Computed values

Experimentally, unstrained Ag (2H, P63/mmc) has c = 4.8 Å. Experimentally, unstrained Ag (phase not stated) has a density of 10.5 g/cm³ (293 K, cubic). 2H-silver (-1.2% biaxial strain in the (10-10) plane) was studied in GGA-PBEsol, where its cell parameter along the c axis equals 4.623 angstrom, its density equals 10.85 g/cm3, its average nearest-neighbor distance ⟨dNN⟩ equals 2.836 angstrom, its shortest Ag–neighbor distance in the first coordination shell equals 2.836 angstrom, its longest Ag–X distance (X = first-shell neighbor) equals 2.891 angstrom and its out-of-plane strain normal to (101̄0) equals 1.318 %.
Within PBE+D3(BJ), AlBAs2 in P-3m1 (remark: doubtful) is found to have a cell parameter along the c axis of 13.87 angstrom.
TiSnAs2Se2 in Imm2 was studied in GGA-PBE (remark: doubtful), where its cell parameter along the c axis equals 13.44 angstrom.
Within GGA-PBEsol, Al₂CoIr in P4/mmm (+2.4% uniaxial strain along [100]) is found to have a cell parameter along the c axis of 5.755 angstrom, a density of 10.14 g/cm3, an average nearest-neighbor distance ⟨dNN⟩ of 2.508 angstrom, a shortest Al–neighbor distance in the first coordination shell of 2.484 angstrom, a longest Al–X distance (X = first-shell neighbor) of 3.051 angstrom and a mean strain normal to the load axis of -0.691 %.
CuO₂Sn in P4mm was studied in rVV10 (remark: doubtful), where its cell parameter along the c axis equals 4.328 angstrom.
Within GGA-PBEsol, AlGa₂InSb₄ in R3m (-3% uniaxial strain along [11-20]) is found to have a cell parameter along the c axis of 43.42 angstrom, a density of 5.354 g/cm3, an average nearest-neighbor distance ⟨dNN⟩ of 2.665 angstrom, a shortest Ga–neighbor distance in the first coordination shell of 2.648 angstrom, a longest Ga–X distance (X = first-shell neighbor) of 2.680 angstrom and a mean strain normal to the load axis of 0.755 %.
Fe2CoAu in P4/mmm was studied in GGA-PBE (remark: doubtful), where its cell parameter along the c axis equals 5.619 angstrom and its average nearest-neighbor distance ⟨dNN⟩ equals 2.497 angstrom.
Within GGA-PBEsol, O₆SnSr₂Zr in I4/m (+1.5% biaxial strain in the (100) plane) is found to have a cell parameter along the c axis of 8.382 angstrom, a density of 5.809 g/cm3, an average nearest-neighbor distance ⟨dNN⟩ of 2.183 angstrom, a shortest Zr–neighbor distance in the first coordination shell of 2.078 angstrom, a longest Zr–X distance (X = first-shell neighbor) of 2.099 angstrom and an out-of-plane strain normal to (100) of -1.168 %.
BaMnSn₂ in I4/mmm was studied in GGA-PBEsol (remark: doubtful), where its cell parameter along the c axis equals 23.78 angstrom.
Within GGA-PBE, BrCNaSr₂ in P4mm (-0.75% uniaxial strain along [100]) is found to have a cell parameter along the c axis of 5.123 angstrom, a density of 3.138 g/cm3, an average nearest-neighbor distance ⟨dNN⟩ of 2.729 angstrom, a shortest Br–neighbor distance in the first coordination shell of 3.218 angstrom, a longest Br–X distance (X = first-shell neighbor) of 3.257 angstrom and a mean strain normal to the load axis of 0.291 %.
Experimentally, MnS (α, cubic, Fm-3m) has a density of 4 g/cm³ (298 K). Within GGA-PBEsol, MnS (manganese sulfide) in P6₃/mmc is found to have a cell parameter along the c axis of 5.723 angstrom and a density of 5.242 g/cm3.
SmAsO4 in I41/a (-2.4% uniaxial strain along [100]) was studied in GGA-PBEsol, where its cell parameter along the c axis equals 11.38 angstrom, its density equals 6.590 g/cm3, its average nearest-neighbor distance ⟨dNN⟩ equals 1.830 angstrom, its shortest O–neighbor distance in the first coordination shell equals 1.716 angstrom, its longest O–X distance (X = first-shell neighbor) equals 1.721 angstrom and its mean strain normal to the load axis equals 0.936 %.
Within GGA-PBEsol, BrCl₂CsPb in P4/mmm (-1% uniaxial strain along [100]) is found to have a cell parameter along the c axis of 5.909 angstrom, a density of 4.410 g/cm3, an average nearest-neighbor distance ⟨dNN⟩ of 3.057 angstrom, a shortest Br–neighbor distance in the first coordination shell of 2.954 angstrom, a longest Br–X distance (X = first-shell neighbor) of 2.954 angstrom and a mean strain normal to the load axis of 0.125 %.
When unstrained MoNTa (Z phase, filled θ-CuTi type, P4/nmm) is measured, a = 3.081, c = 7.8 Å. MoNTa in P4/nmm (-0.8% uniaxial strain along [100]) was studied in GGA-PBE, where its cell parameter along the c axis equals 7.858 angstrom, its density equals 12.92 g/cm3, its average nearest-neighbor distance ⟨dNN⟩ equals 2.195 angstrom, its shortest N–neighbor distance in the first coordination shell equals 2.189 angstrom, its longest N–X distance (X = first-shell neighbor) equals 2.275 angstrom and its mean strain normal to the load axis equals 0.223 %.
Within GGA-PBEsol, Al₂GaInO₆ in R3 (-2.4% biaxial strain in the (10-10) plane) is found to have a cell parameter along the c axis of 13.23 angstrom, a density of 5.837 g/cm3, an average nearest-neighbor distance ⟨dNN⟩ of 1.888 angstrom, a shortest Ga–neighbor distance in the first coordination shell of 1.897 angstrom, a longest Ga–X distance (X = first-shell neighbor) of 2.143 angstrom and an out-of-plane strain normal to (101̄0) of 1.902 %.
AuI₂Li in R3m was studied in GGA-PBEsol (remark: doubtful), where its cell parameter along the c axis equals 21.45 angstrom.
C₂SiZr in P6₃mc was studied in GGA-PBEsol (remark: doubtful), where its cell parameter along the c axis equals 11.22 angstrom.
As measured, unstrained NiZn (tetragonal, P4/mmm) has a = 2.751, c = 3.211 Å. Within GGA-PBEsol, beta1-NiZn (+3% uniaxial strain along [100]) is found to have a cell parameter along the c axis of 3.136 angstrom, a density of 8.907 g/cm3, an average nearest-neighbor distance ⟨dNN⟩ of 2.479 angstrom, a shortest Ni–neighbor distance in the first coordination shell of 2.479 angstrom, a longest Ni–X distance (X = first-shell neighbor) of 2.749 angstrom and a mean strain normal to the load axis of -1.158 %.
B₃Ga₃Sc in R3m was studied in GGA-PBEsol, where its cell parameter along the c axis equals 6.529 angstrom, its density equals 4.161 g/cm3 and its average nearest-neighbor distance ⟨dNN⟩ equals 1.936 angstrom.
Experimentally, unstrained Rh2O3 (D5_1 type (corundum), R-3c) has a = 5.11, c = 13.83 Å. Experimentally, unstrained Rh2O3 (I, corundum, R-3c) has a density of 8.02 g/cm³ (298 K, X-ray density). Within GGA-PBE, Rh₂O₃ (rhodium(III) oxide) in R3̄c (+1.5% biaxial strain in the (10-10) plane) is found to have a cell parameter along the c axis of 14.25 angstrom, a density of 7.626 g/cm3, an average nearest-neighbor distance ⟨dNN⟩ of 2.058 angstrom, a shortest O–neighbor distance in the first coordination shell of 2.058 angstrom, a longest O–X distance (X = first-shell neighbor) of 2.102 angstrom and an out-of-plane strain normal to (101̄0) of -1.507 %.
LiBiO2 in P-6m2 was studied in PBE+D3(BJ) (remark: doubtful), where its cell parameter along the c axis equals 4.557 angstrom.
MoS₂Te₂W in P6̄m2 (-0.5% biaxial strain in the (10-10) plane) was studied in rev-vdW-DF2, where its cell parameter along the c axis equals 13.14 angstrom, its density equals 7.825 g/cm3, its average nearest-neighbor distance ⟨dNN⟩ equals 2.580 angstrom, its shortest W–neighbor distance in the first coordination shell equals 2.712 angstrom, its longest W–X distance (X = first-shell neighbor) equals 2.716 angstrom and its out-of-plane strain normal to (101̄0) equals 0.446 %.
In experiments on unstrained Li8PbO6 (R-3), a = 5.543, c = 15.63 Å (diffraction). Within GGA-PBEsol, Li₈PbO₆ (octalithium plumbate) in R3̄ (-1% biaxial strain in the (11-20) plane) is found to have a cell parameter along the c axis of 15.49 angstrom, a density of 4.359 g/cm3, an average nearest-neighbor distance ⟨dNN⟩ of 1.922 angstrom, a shortest O–neighbor distance in the first coordination shell of 1.861 angstrom, a longest O–X distance (X = first-shell neighbor) of 2.207 angstrom and an out-of-plane strain normal to (112̄0) of 0.769 %.
Within GGA-PBEsol, Ru₂TaTi in P4/mmm (-1.5% biaxial strain in the (100) plane) is found to have a cell parameter along the c axis of 6.160 angstrom, a density of 12.24 g/cm3, an average nearest-neighbor distance ⟨dNN⟩ of 2.653 angstrom, a shortest Ti–neighbor distance in the first coordination shell of 2.639 angstrom, a longest Ti–X distance (X = first-shell neighbor) of 2.639 angstrom and an out-of-plane strain normal to (100) of 1.997 %.